Computed values

| Crystal | Symmetry | Case | Functional | Remark | Volume [Å³ per atom] | experimental value |
|---|---|---|---|---|---|---|
| Ag3AuSe2 | R32 | uniaxial [11-20] strain of +2% | HSE06 hybrid DFT | - | 23 | unstrained Ag3AuSe2 (I4132): volume 20.52 Å³/atom (diffraction) |
| Zr2WN3 | Immm | - | r2SCAN-L | - | 11 | - |
| alpha-lithium iodate | - | - | optB88-vdW | - | 13 | volume 13.44 Å³/atom (diffraction) |
| Al2Ga2PAs3 | Pmm2 | - | GFN1-xTB (tight binding) | - | 22 | - |
| ZrVBr6 | P-31m | - | HSE06+D3(BJ) | - | 29 | - |
| Ta4Te5Se3 | Cm | - | HSE06+D3(BJ) | - | 23 | - |
| WMoGeSi3 | Cm | - | SOGGA11 | - | 14 | - |
| Ba2Li3Ge | R-3m | - | SCAN+rVV10 | doubtful: it relaxed to a cell whose proportions differ from the given one's by over 8% | 29 | - |
| Ba2Pd2Ag | C2/m | - | PET-OMAD-S (machine-learned potential) | - | 26 | - |
| CaC2N2Se2 | C2/c | uniaxial [010] strain of +1.2% | DFT (PBEsol) | - | 18 | - |
| Ti2NiAu | P4mm | (100) plane strained biaxially by -2.4% | MACE-MPA-0 (machine-learned potential) | - | 15 | - |
| TiAu5 | P-62m | - | DFT (PBEsol) | - | 17 | - |
| SrNb2O6 | C2/m | - | MACE-MPA-0+D3(BJ) (machine-learned potential) | - | 15 | SrNb2O6 (P21/c): volume 13.18 Å³/atom (diffraction) |
| ScCu4In | F-43m | uniaxial [001] strain of +2.4% | PET-OMat-S (machine-learned potential) | - | 15 | - |
| MgCd3S3Se | P3m1 | at a pressure of 3 GPa | SCAN | - | 24 | - |
| Al4P3Sb | I-42m | - | N12 | - | 22 | - |
| RbKBaSrCl6 | R3 | - | DFT-LDA | - | 31 | - |
| BiTeF | P3m1 | uniaxial [11-20] strain of +0.8% | DFT-LDA | doubtful: it relaxed to a cell whose proportions differ from the given one's by over 8% | 23 | - |
| C3BrN | P2_1/m | at a pressure of 1 GPa | r2SCAN+rVV10+SOC | - | 17 | - |
| Zr2PdSb3 | P-4m2 | - | r2SCAN meta-GGA | - | 23 | - |
| In5N2P2As | R3m | (0001) plane strained biaxially by +1.6% | r2SCAN meta-GGA | - | 22 | - |
| Zr2SiPTe2 | P-4m2 | - | rev-vdW-DF2 | - | 23 | - |
| pyrochlore Lu2V2O7 | - | at a pressure of 3 GPa | DFT (PBEsol) | - | 11 | - |
| Mg4Bi | P-3m1 | - | r2SCAN+SOC | - | 25 | - |
| AlBNP | P3m1 | at a pressure of 10 GPa | DFT (PBEsol) | - | 11 | - |
| WTiZrSnS8 | P-1 | - | GFN1-xTB (tight binding) | - | 20 | - |
| CdS | R3m | - | r2SCAN meta-GGA | - | 25 | CdS (F-43m): volume 24.81 Å³/atom (diffraction) |
| AuAg | Pmma | - | CHGNet 0.3.0 (machine-learned potential) | - | 18 | - |
| Sr2Si3Al | P-6m2 | - | DFT-LDA | - | 23 | - |
| BaHfV2O8 | P-3m1 | (10-10) plane strained biaxially by -1% | DFT (PBEsol) | - | 16 | - |
| Ge2TiNbO6 | R3 | - | r2SCAN+rVV10 | - | 14 | - |
| ScAgSSe | Cm | (010) plane strained biaxially by -2% | r2SCAN meta-GGA | - | 20 | - |